Ru<sub>20</sub>CuRh<sub>11</sub>Pt<sub>8</sub> intermetallic in P3m1 was studied in r²SCAN, where its lattice parameter along the a axis equals 5.436 Å and its length of lattice vector c equals 21.76 Å.
Sn<sub>2</sub>Ge<sub>5</sub>Si in Pm was studied in r²SCAN, where its lattice parameter along the a axis equals 6.837 Å, its unit-cell parameter b equals 4.133 Å, its length of lattice vector c equals 7.164 Å and its β angle of the conventional unit cell equals 90.04 degrees.
Y<sub>2</sub>Pt<sub>3</sub>Al intermetallic in P6<sub>3</sub>/mmc was studied in r²SCAN, where its lattice parameter along the a axis equals 5.551 Å and its length of lattice vector c equals 8.296 Å.
Within r²SCAN, palladium platinum nickel boride (PdPtNi<sub>4</sub>B<sub>2</sub>) in Pm is found to have a lattice parameter along the a axis of 2.954 Å, a unit-cell parameter b of 6.764 Å, a length of lattice vector c of 4.393 Å, a calculated density of 11.21 g/cm3, an average nearest-neighbor distance of 2.088 Å and a Pt–neighbour distance averaged over the 13 closest atoms of 2.577 Å.
Within r²SCAN, the Se<sub>As</sub> defect in Al<sub>2</sub>In<sub>2</sub>P<sub>3</sub>As in Cm (site fraction 1/4) is found to have a lattice parameter along the a axis of 13.57 Å, a unit-cell parameter b of 4.041 Å, a length of lattice vector c of 6.992 Å, a mean dopant-site bond length (CN = 4) of 2.633 Å and an atomic volume change ΔΩ/Ω<sub>0</sub> of -0.075 %.
The Ga<sub>Co</sub> defect in MnCoPtZn intermetallic in F-43m (site fraction 1/8) was studied in r²SCAN, where its lattice parameter along the a axis equals 5.993 Å, its mean dopant-site bond length (CN = 8) equals 2.657 Å and its atomic volume change ΔΩ/Ω<sub>0</sub> equals 1.268 %.
Within r²SCAN, Au substituting for Nb in WC-type NbN in P-6m2 (1 in 27) is found to have a lattice parameter along the a axis of 2.963 Å, a length of lattice vector c of 2.873 Å, a mean dopant-site bond length (CN = 6) of 2.430 Å and an atomic volume change ΔΩ/Ω<sub>0</sub> of 0.571 %.
The Bi<sub>Sn</sub> defect (site 3 of 3) in AuCu<sub>7</sub>Sn<sub>8</sub> intermetallic in P2/m (site fraction 1/16) was studied in r²SCAN, where its lattice parameter along the a axis equals 5.098 Å, its unit-cell parameter b equals 8.354 Å, its length of lattice vector c equals 7.268 Å, its mean dopant-site bond length (CN = 6) equals 2.808 Å and its atomic volume change ΔΩ/Ω<sub>0</sub> equals 1.005 %.
The S<sub>Br</sub> defect in Ba<sub>2</sub>H<sub>3</sub>Br in P-3m1 (site fraction 1/9) was studied in r²SCAN, where its lattice parameter along the a axis equals 4.452 Å, its length of lattice vector c equals 7.588 Å, its mean dopant-site bond length (CN = 14) equals 3.543 Å and its atomic volume change ΔΩ/Ω<sub>0</sub> equals -0.651 %.
Within r²SCAN, the Zn<sub>Ga</sub> defect (4-fold site) in Ca<sub>2</sub>Ir<sub>4</sub>Ga<sub>3</sub>Al intermetallic in P-4m2 (site fraction 1/12) is found to have a lattice parameter along the a axis of 4.195 Å, a length of lattice vector c of 10.27 Å, a mean dopant-site bond length (CN = 4) of 2.510 Å and an atomic volume change ΔΩ/Ω<sub>0</sub> of -0.230 %.
A vanadium-on-hafnium substitution in hafnium titanium niobium nitride (HfTi<sub>4</sub>NbN<sub>6</sub>) in P4mm (site fraction 1/4) was studied in r²SCAN, where its lattice parameter along the a axis equals 3.047 Å, its length of lattice vector c equals 12.92 Å, its mean dopant-site bond length (CN = 6) equals 2.149 Å and its atomic volume change ΔΩ/Ω<sub>0</sub> equals -1.444 %.
Within r²SCAN, Co<sub>2</sub>Ni intermetallic in I4<sub>1</sub>/amd is found to have a lattice parameter along the a axis of 3.523 Å, a length of lattice vector c of 20.61 Å, a calculated density of 9.173 g/cm3, an average nearest-neighbor distance of 2.444 Å and a min. internuclear distance of 2.439 Å.
Within r²SCAN, the Pb<sub>Si</sub> defect (4-fold site) in strontium magnesium palladium silicide (Sr<sub>2</sub>MgPd<sub>4</sub>Si<sub>3</sub>) in P-4m2 (site fraction 1/12) is found to have a lattice parameter along the a axis of 4.346 Å, a length of lattice vector c of 10.35 Å, a mean dopant-site bond length (CN = 4) of 2.852 Å and an atomic volume change ΔΩ/Ω<sub>0</sub> of 2.026 %.
Mg substituting for Ag in SrScAg2 in P4/mmm (1 in 16) was studied in r²SCAN, where its lattice parameter along the a axis equals 3.612 Å, its length of lattice vector c equals 7.501 Å, its mean dopant-site bond length (CN = 5) equals 3.049 Å and its atomic volume change ΔΩ/Ω<sub>0</sub> equals 1.160 %.
The Mn<sub>Nb</sub> defect in Ti<sub>2</sub>NbCo<sub>3</sub> intermetallic in C2/c (site fraction 1/4) was studied in GGA-PBEsol, where its lattice parameter along the a axis equals 7.617 Å, its unit-cell parameter b equals 11.64 Å, its length of lattice vector c equals 4.002 Å, its mean dopant-site bond length (CN = 12) equals 2.621 Å and its atomic volume change ΔΩ/Ω<sub>0</sub> equals -2.141 %.
Within r²SCAN, Se substituting for Te in La6IrTe2 in P31m (1 in 6) is found to have a lattice parameter along the a axis of 8.808 Å, a length of lattice vector c of 4.079 Å, a mean dopant-site bond length (CN = 9) of 3.316 Å and an atomic volume change ΔΩ/Ω<sub>0</sub> of -1.439 %.
TiCo intermetallic in Pnma was studied in r²SCAN, where its lattice parameter along the a axis equals 5.223 Å, its unit-cell parameter b equals 4.092 Å, its length of lattice vector c equals 4.860 Å, its calculated density equals 6.830 g/cm3, its average nearest-neighbor distance equals 2.370 Å and its min. internuclear distance equals 2.370 Å.
Within r²SCAN, the Al<sub>Mg</sub> defect (next to 3 In, 3 Ir, 4 Mg and 1 Ni) in Mg<sub>4</sub>IrNiIn<sub>2</sub> intermetallic in P-6m2 (doped with 6.25% aluminum) is found to have a lattice parameter along the a axis of 4.549 Å, a length of lattice vector c of 8.353 Å, a mean dopant-site bond length (CN = 11) of 2.849 Å and an atomic volume change ΔΩ/Ω<sub>0</sub> of -0.773 %.
Within r²SCAN, the Sr<sub>K</sub> defect in beta-KP<sub>2</sub>SbSe<sub>6</sub> (site fraction 1/4) is found to have a lattice parameter along the a axis of 7.023 Å, a unit-cell parameter b of 8.073 Å, a length of lattice vector c of 10.06 Å, a mean dopant-site bond length (CN = 13) of 3.581 Å and an atomic volume change ΔΩ/Ω<sub>0</sub> of -1.449 %.
Within r²SCAN, ScRhZn<sub>4</sub> intermetallic in F-43m is found to have a lattice parameter along the a axis of 7.007 Å.
The Pt<sub>Ag</sub> defect in Ba<sub>4</sub>Rh<sub>2</sub>Ag intermetallic in I-42d (site fraction 1/4) was studied in r²SCAN, where its lattice parameter along the a axis equals 9.792 Å, its length of lattice vector c equals 9.448 Å, its mean dopant-site bond length (CN = 8) equals 3.341 Å and its atomic volume change ΔΩ/Ω<sub>0</sub> equals -1.597 %.
The Pt<sub>Ru</sub> defect (next to 4 Al and 4 Ti) in Ti<sub>3</sub>Ru<sub>4</sub>Al intermetallic in Pmmm (site fraction 1/16) was studied in r²SCAN, where its lattice parameter along the a axis equals 3.057 Å, its unit-cell parameter b equals 4.294 Å, its length of lattice vector c equals 8.641 Å, its mean dopant-site bond length (CN = 8) equals 2.663 Å and its atomic volume change ΔΩ/Ω<sub>0</sub> equals 0.416 %.
Within r²SCAN, the Lu<sub>Ti</sub> defect (11-fold site) in Ti<sub>2</sub>Sn intermetallic in P6<sub>3</sub>/mmc (doped with 25% lutetium) is found to have a lattice parameter along the a axis of 4.869 Å, a length of lattice vector c of 5.826 Å, a mean dopant-site bond length (CN = 11) of 3.055 Å and an atomic volume change ΔΩ/Ω<sub>0</sub> of 9.865 %.
Within GGA-PBEsol, Fe substituting for Ga in Nb2GaC MAX phase in P63/mmc (12.5% Fe) is found to have a lattice parameter along the a axis of 3.116 Å, a length of lattice vector c of 13.45 Å, a mean dopant-site bond length (CN = 12) of 2.955 Å and an atomic volume change ΔΩ/Ω<sub>0</sub> of -0.267 %.
Within r²SCAN, Sr2Zn4AlGe3 in P-4m2 is found to have a lattice parameter along the a axis of 4.295 Å and a length of lattice vector c of 10.88 Å.
Within GGA-PBEsol, Hf substituting for Sr (12-fold site) in Sr6ZnIn in C2/m (1 in 24) is found to have a lattice parameter along the a axis of 7.932 Å, a unit-cell parameter b of 7.931 Å, a length of lattice vector c of 10.79 Å, a mean dopant-site bond length (CN = 12) of 3.960 Å and an atomic volume change ΔΩ/Ω<sub>0</sub> of -3.624 %.
Within r²SCAN+rVV10, MnNiS4 in C2/m is found to have a lattice parameter along the a axis of 12.03 Å, a unit-cell parameter b of 3.350 Å, a length of lattice vector c of 5.796 Å, a calculated density of 3.915 g/cm3, an average nearest-neighbor distance of 2.279 Å and a β angle of the conventional unit cell of 118.6 degrees.
Na substituting for Rb in Cs3RbK2Bi2 in P3m1 (1 in 4) was studied in r²SCAN, where its lattice parameter along the a axis equals 6.338 Å, its length of lattice vector c equals 11.96 Å, its mean dopant-site bond length (CN = 11) equals 4.080 Å and its atomic volume change ΔΩ/Ω<sub>0</sub> equals -1.130 %.
Within r²SCAN, the I<sub>Te</sub> defect (site 2 of 2) in Zn<sub>7</sub>S<sub>5</sub>Te<sub>2</sub> in Cm (doped with 25% iodine) is found to have a lattice parameter along the a axis of 17.24 Å, a unit-cell parameter b of 3.983 Å, a length of lattice vector c of 9.792 Å, a mean dopant-site bond length (CN = 4) of 2.802 Å and an atomic volume change ΔΩ/Ω<sub>0</sub> of 1.917 %.
Within r²SCAN, the Pb<sub>Al</sub> defect in scandium indium aluminum nitride (ScIn<sub>2</sub>Al<sub>2</sub>N<sub>5</sub>) in Imm2 (site fraction 1/10) is found to have a lattice parameter along the a axis of 3.359 Å, a unit-cell parameter b of 17.11 Å, a length of lattice vector c of 4.669 Å, a mean dopant-site bond length (CN = 4) of 2.265 Å and an atomic volume change ΔΩ/Ω<sub>0</sub> of 2.667 %.
The Ag<sub>Ti</sub> defect in alpha-PbO2-type titanium(IV) oxide (doped with 12.5% silver) was studied in r²SCAN, where its lattice parameter along the a axis equals 4.562 Å, its unit-cell parameter b equals 5.565 Å, its length of lattice vector c equals 4.929 Å, its mean dopant-site bond length (CN = 6) equals 2.065 Å and its atomic volume change ΔΩ/Ω<sub>0</sub> equals 2.031 %.
UAsTe in P4/nmm was studied in GGA-PBEsol, where its lattice parameter along the a axis equals 4.075 Å, its length of lattice vector c equals 8.629 Å, its calculated density equals 10.21 g/cm3, its average nearest-neighbor distance equals 2.968 Å and its min. internuclear distance equals 2.882 Å. Measurements on it find a = 4.167, c = 8.764 Å (diffraction). Measurements on UAsTe (UGeTe type, I4/mmm) find a density of 9.836 g/cm³ (X-ray diffraction).